{"formula": "In2Si2O7", "sg": "C2/m", "case": "+1% uniaxial strain along [001]", "xc": "optB86b-vdW", "volume [Å^3/atom]": 12.2, "observed": "unstrained In2Si2O7 (C2/m): volume 11.89 Å³/atom (300 K, diffraction)"}
{"formula": "Na7BiO6", "sg": "R3", "xc": "DFT-PBEsol", "C33 [GPa]": 80.41, "C44 [GPa]": 34.85, "ν_VRH": 0.355, "polycrystalline longitudinal sound velocity [km s⁻¹]": 4.598, "shear sound speed (polycrystalline) [km s⁻¹]": 2.181, "Debye temperature from elastic constants [K]": 304.8}